Calculated properties

PdInF₆ in P2/c by PET-MAD-S 1.6 (machine-learned potential) -> isotropic aggregate VS 2.170 km s⁻¹, elastic Debye temperature θD 298.2 K
AlB4N3P2 in R3m by TM (remark: doubtful: it includes the strain energy of another functional's geometry) -> formation energy -0.51 eV per atom
CrB-type tantalum monoboride by DFT (PBEsol) -> cell volume per atom 11.1 Å³ per atom; vs experiment: volume = 11.21 Å³/atom (diffraction)
TiSn₃S₇Se in R3m, -2% [0001] uniaxial strain by r2SCAN meta-GGA -> cell volume per atom 23.1 Å³ per atom